Computed values

Q: What does r2SCAN meta-GGA give for Pd2PbSn3 [Fmm2]?
A: The mean atomic volume is 22 Å³ per atom.

Task: estimate the r²SCAN+rVV10 result for Cu$_{2}$S$_{3}$Sn [P1].
Answer: mean atomic volume 20 Å³ per atom
Measurements on Cu2S3Sn (Cc) find a volume of 20.11 Å³/atom (diffraction).